PBEsol predicts that wurtz-stannite CdAg2SiS4 (+0.8% biaxial strain in the (010) plane) has a calculated energy gap of 1.01 eV. When unstrained CdAg2SiS4 (Pmn21) is measured, the band gap is 2.56 eV (powder, diffuse reflectance).
optB88-vdW gives trigonal PtSnZr2S8 (P3m1) (on the lattice of Ti2SnPtS8) a calculated energy gap of 0.42 eV.